Calculated properties

| formula | symmetry | system | theory | remark | result | experiment |
|---|---|---|---|---|---|---|
| TaP | Fm-3m, cubic | - | optB88-vdW | - | mean density of states in a window of roughly ±0.2 eV centred on E_F 0.700 states/eV per atom; Fermi velocity averaged over the Fermi surface 7.288 10⁵ m/s | - |
| NaCeO2 | I41/amd, tetragonal | - | WC | - | mean density of states in a window of roughly ±0.2 eV centred on E_F 1.035 states/eV per atom; electron spin polarization in an energy window around E_F 98.01 %; highest spin magnetic moment among all atomic sites 0.915 μ_B | ordered moment = 0.57 μB (for Ce, 1.5 K, neutron powder diffraction) |
| HfZrIrP | Pm, monoclinic | - | DFT (LDA) | - | mean density of states in a window of roughly ±0.2 eV centred on E_F 0.642 states/eV per atom | - |
| CoSnH3 | Cmcm | +3% uniaxial strain along [001], other dimensions held | PBE+D3(BJ) | - | mean density of states in a window of roughly ±0.2 eV centred on E_F 0.405 states/eV per atom; total energy per atom referenced to zero strain 2.542 meV atom⁻¹; uniaxial normal stress (compression negative) 2.882 GPa | - |
| AgAuSn | I4/mmm, tetragonal | uniaxial strain ∥ [110]: -3% | DFT-r2SCAN | - | mean density of states in a window of roughly ±0.2 eV centred on E_F 0.329 states/eV per atom | - |
| NbMo2CN2 | P-6m2, hexagonal | biaxial ε_∥ = +0.5%, (11-20) plane | DFT (LDA) | - | mean density of states in a window of roughly ±0.2 eV centred on E_F 0.292 states/eV per atom | - |
| B2 LiMg | Pm-3m, cubic | at a pressure of 3 GPa | revPBE | - | mean density of states in a window of roughly ±0.2 eV centred on E_F 0.404 states/eV per atom; Fermi velocity averaged over the Fermi surface 9.282 10⁵ m/s | - |
| BaTi2HfO6 | R32, rhombohedral | at a pressure of 6 GPa | rSCAN | - | mean density of states in a window of roughly ±0.2 eV centred on E_F 0.312 states/eV per atom; electron spin polarization in an energy window around E_F 73.63 %; highest spin magnetic moment among all atomic sites 0.539 μ_B | - |
| Re3Rh5 | Pmm2, orthorhombic | - | DFT-PBEsol | - | mean density of states in a window of roughly ±0.2 eV centred on E_F 0.927 states/eV per atom | - |
| ordered Hf0.8Zr0.2N | I4/mmm, tetragonal | biaxial ε_∥ = -2%, (001) plane | DFT-r2SCAN | - | mean density of states in a window of roughly ±0.2 eV centred on E_F 0.279 states/eV per atom; average of the two in-plane principal stresses (tension taken as positive) -15.37 GPa | - |
| TiMoTe4 | P-6m2 | +0.75% shear strain between [1-100] and [11-20] | DFT (LDA) | - | mean density of states in a window of roughly ±0.2 eV centred on E_F 0.362 states/eV per atom | - |
| Sr2BiNbSe6 | P4/mmm | - | DFT-PBEsol | doubtful | mean density of states in a window of roughly ±0.2 eV centred on E_F 0.179 states/eV per atom | - |
| Ba2RuNbO6 | P4/mmm, tetragonal | biaxial ε_∥ = +1.5%, (110) plane | DFT (LDA) | - | mean density of states in a window of roughly ±0.2 eV centred on E_F 0.400 states/eV per atom; electron spin polarization in an energy window around E_F -4.04 %; highest spin magnetic moment among all atomic sites 0.439 μ_B; total energy per atom referenced to zero strain 5.996 meV atom⁻¹; average of the two in-plane principal stresses (tension taken as positive) 5.190 GPa | - |
| NiAs-type PtSb | P63/mmc, hexagonal | biaxial ε_∥ = -2%, (0001) plane | DFT-PBE | - | mean density of states in a window of roughly ±0.2 eV centred on E_F 0.490 states/eV per atom; Fermi velocity averaged over the Fermi surface 6.967 10⁵ m/s; average of the two in-plane principal stresses (tension taken as positive) -3.377 GPa | - |
| Mg6LuSc | P-6m2 | - | r²SCAN+rVV10 | - | mean density of states in a window of roughly ±0.2 eV centred on E_F 0.804 states/eV per atom | - |
| TiS2 | - | freestanding sheet | DFT-PBEsol | - | mean density of states in a window of roughly ±0.2 eV centred on E_F 0.166 states/eV per atom | - |
| TiNbO4 | I-4m2, tetragonal | - | DFT (LDA) | - | mean density of states in a window of roughly ±0.2 eV centred on E_F 0.743 states/eV per atom; electron spin polarization in an energy window around E_F 48.16 %; highest spin magnetic moment among all atomic sites 0.340 μ_B | - |
| Ge2ZrNbO6 | Amm2, orthorhombic | - | SCAN | - | mean density of states in a window of roughly ±0.2 eV centred on E_F 0.352 states/eV per atom | - |
| PdNi3Pt2Si2 | Pm, monoclinic | keeping the PdNi3Ge2Si2 lattice | SCAN | doubtful | mean density of states in a window of roughly ±0.2 eV centred on E_F 0.351 states/eV per atom | - |
| ordered Ge0.5Si1.5C3 | R3m, rhombohedral | at a pressure of 8 GPa | DFT (LDA) | - | mean density of states in a window of roughly ±0.2 eV centred on E_F 0.226 states/eV per atom | - |
| Pb2TiBiO6 | Fm-3m, cubic | - | DFT-PBEsol | - | mean density of states in a window of roughly ±0.2 eV centred on E_F 0.204 states/eV per atom | - |
| CoSe | P63/mmc | at 2 GPa | DFT-PBEsol | - | mean density of states in a window of roughly ±0.2 eV centred on E_F 0.898 states/eV per atom; Fermi velocity averaged over the Fermi surface 3.274 10⁵ m/s | - |
| Sc3NSe3 | P-62m, hexagonal | uniaxial strain ∥ [11-20]: +3% | DFT-PBEsol | - | mean density of states in a window of roughly ±0.2 eV centred on E_F 0.059 states/eV per atom; total energy per atom referenced to zero strain 5.259 meV atom⁻¹; uniaxial normal stress (compression negative) 2.944 GPa | - |
| Pt3Al | Pm-3m | - | DFT-PBEsol | - | mean density of states in a window of roughly ±0.2 eV centred on E_F 0.656 states/eV per atom; Fermi velocity averaged over the Fermi surface 3.854 10⁵ m/s | - |
| IrCu3 | Cmmm, orthorhombic | - | DFT-PBEsol | - | mean density of states in a window of roughly ±0.2 eV centred on E_F 0.548 states/eV per atom; Fermi velocity averaged over the Fermi surface 5.145 10⁵ m/s | - |
| BaAl2 | Fd-3m, cubic | - | WC | - | mean density of states in a window of roughly ±0.2 eV centred on E_F 0.585 states/eV per atom | - |
| ordered Hf0.5Zr0.5SeTe | Pm, monoclinic | uniaxial strain ∥ [001]: -2.4% | DFT (LDA) | - | mean density of states in a window of roughly ±0.2 eV centred on E_F 0.235 states/eV per atom; total energy per atom referenced to zero strain 4.725 meV atom⁻¹; uniaxial normal stress (compression negative) -2.241 GPa | - |
| Ni4GeSi3 | R3 | -1.5% biaxial strain in the (11-20) plane | DFT-PBEsol | - | mean density of states in a window of roughly ±0.2 eV centred on E_F 0.335 states/eV per atom; total energy per atom referenced to zero strain 4.275 meV atom⁻¹; average of the two in-plane principal stresses (tension taken as positive) -3.876 GPa | - |
| FeCoS2 | R-3m | - | DFT (LDA) | - | mean density of states in a window of roughly ±0.2 eV centred on E_F 1.040 states/eV per atom; Fermi velocity averaged over the Fermi surface 2.032 10⁵ m/s; electron spin polarization in an energy window around E_F -53.98 %; highest spin magnetic moment among all atomic sites 2.655 μ_B | - |
| MoTi2NbN4 | P2/m, monoclinic | - | rev-vdW-DF2 | - | mean density of states in a window of roughly ±0.2 eV centred on E_F 0.468 states/eV per atom | - |
| HfRhGe | P-62m, hexagonal | biaxial ε_∥ = -2%, (0001) plane | DFT-PBEsol | - | mean density of states in a window of roughly ±0.2 eV centred on E_F 0.556 states/eV per atom; average of the two in-plane principal stresses (tension taken as positive) -5.250 GPa | - |
| PdCoNi2 | F-43m, cubic | - | DFT-PBE | - | mean density of states in a window of roughly ±0.2 eV centred on E_F 1.254 states/eV per atom; Fermi velocity averaged over the Fermi surface 2.319 10⁵ m/s; electron spin polarization in an energy window around E_F -75.68 %; highest spin magnetic moment among all atomic sites 2.004 μ_B | - |